Task: estimate the WC result for InGaScAlS6 (space group R3).
Answer: calculated smallest direct gap 1.573 eV

Q: What does PBEsol give for In2GeSiO7 (space group Cm) (-1% uniaxial strain along [100])?
A: The longest distance from In to its first shell of neighbours is 2.249 Å and the mean transverse strain is 0.331 %.

Q: What does rVV10 give for BiSb3Se3Te3 (space group R3m) (remark: doubtful: it includes the strain energy of another functional's geometry)?
A: The formation energy is -0.18 eV per atom.

Task: estimate the PET-OMat-S (machine-learned potential) result for InAl3 (space group Cmmm) (remark: doubtful: it relaxed to a cell whose proportions differ from the given one's by over 8%).
Answer: shear modulus (Hill average) 20.55 GPa, Young's modulus (Hill average) 55.27 GPa, Poisson's ratio (Hill average) 0.344, longitudinal speed of sound in a polycrystal 4.537 km/s, transverse speed of sound in a polycrystal 2.210 km/s and elastic Debye temperature 275.5 K

Q: What does PBEsol give for orthorhombic Al4Pt (space group No. 68)?
A: The density is 5.744 g/cm³, the mean distance to the nearest neighbour is 2.536 Å, the lattice constant a is 5.498 Å, the lattice constant b is 11.59 Å, the lattice constant c is 5.499 Å and the mean distance from the Al site to its 2 nearest neighbours is 2.554 Å.

Q: What does rev-vdW-DF2 give for NbWAl6 (space group P4/mmm)?
A: The volume is 15.5 Å³ per atom.

Task: estimate the MACE-MPA-0 (machine-learned potential) result for Pt2GeSi (space group Pmn21) (at 5 GPa).
Answer: volume 15.5 Å³ per atom

Task: estimate the PBE result for monoclinic FeZr2Se2S2 (space group No. 8) (biaxially strained by +1% in the (001) plane).
Answer: longest distance from Fe to its first shell of neighbours 2.489 Å and strain normal to the (001) plane -0.714 %

Q: What does PBE give for hexagonal MoSiC2 (space group No. 186)?
A: The formation energy is 0.29 eV per atom.

Task: estimate the PBEsol result for calcite-type zinc carbonate.
Answer: calculated band gap 3.61 eV

Measurements on MgO (Fm-3m) find a bulk modulus of 159.6 GPa (B1 halite (rocksalt), single crystal, single-crystal synchrotron XRD in diamond-anvil cell).
Q: What does PET-OMat-S (machine-learned potential) give for rock-salt magnesium oxide?
A: The bulk modulus is 153 GPa.

Q: What does PET-OMat-S (machine-learned potential) give for rhombohedral ZrHfAl4C5 (space group No. 160)?
A: The formation energy is -0.44 eV per atom.

Q: What does PBE give for PbBi2HfO6 (space group R32) (at 6 GPa)?
A: The hole mass (harmonic mean over directions) is 0.628 m_e.

Q: What does EAM (force field) give for B2 MgAg (space group Pm-3m) (-0.75% biaxial strain in the (111) plane) (remark: without LO-TO splitting)?
A: The highest zone-center phonon frequency is 246 cm⁻¹.

Task: estimate the PBE result for rhombohedral ordered ZnSe0.4Te0.6 (space group No. 160) (biaxially strained by -2% in the (10-10) plane).
Answer: hole mass (harmonic mean over directions) 0.203 m_e, energy relative to the unstrained cell 6.649 meV/atom and mean in-plane stress, positive in tension -1.887 GPa

Task: estimate the LAK result for Au2AgInSn4 (space group P2/m) (on the lattice of Au2CuInSn4).
Answer: density of states within about 0.2 eV of the Fermi level 0.389 states/eV per atom

Q: What does r²SCAN give for monoclinic CrTlOF3 (space group No. 4)?
A: The largest spin moment on one atom is 2.310 μB.

Task: estimate the PBE result for orthorhombic ordered Zr0.5Ti0.5Si (space group No. 25) (under 10 GPa) (remark: doubtful).
Answer: mean Fermi velocity 4.875 10⁵ m/s

Experiment gives unstrained BaTiO3 (Pm-3m) a volume of 13.61 Å³/atom (diffraction).
Q: What does PBE give for cubic barium titanate (biaxially strained by -3% in the (001) plane)?
A: The volume is 12.7 Å³ per atom.

Task: estimate the PBE result for orthorhombic Al8YCa (space group No. 65) (-1.2% uniaxial strain parallel to [010]).
Answer: volume 20.5 Å³ per atom

Task: estimate the PET-OMAD-S (machine-learned potential) result for monoclinic Al5Tl2 (space group No. 12).
Answer: formation energy 0.15 eV per atom

In the lab, Y3TaO7 (C2221) shows a = 7.424, b = 10.476, c = 7.452 Å (diffraction, on the paper's own axes).
Q: What does PBEsol give for Y3TaO7 (space group C2221)?
A: The lattice constant a is 7.465 Å, the lattice constant b is 10.44 Å, the lattice constant c is 7.399 Å, the density is 6.448 g/cm³, the mean distance to the nearest neighbour is 2.088 Å and the shortest distance from Ta to its first shell of neighbours is 1.928 Å.

Q: What does PET-OMat-S (machine-learned potential) give for PbReS2Se2 (space group P3m1) (remark: doubtful: it includes the strain energy of another functional's geometry)?
A: The formation energy is 0.06 eV per atom.

Task: estimate the PBEsol result for orthorhombic PbPd2ZrCa (space group No. 65) (under 2 GPa).
Answer: lattice constant a 10.52 Å, lattice constant b 10.98 Å, lattice constant c 3.493 Å, density 9.073 g/cm³, mean distance to the nearest neighbour 2.782 Å and shortest distance from Pb to its first shell of neighbours 2.989 Å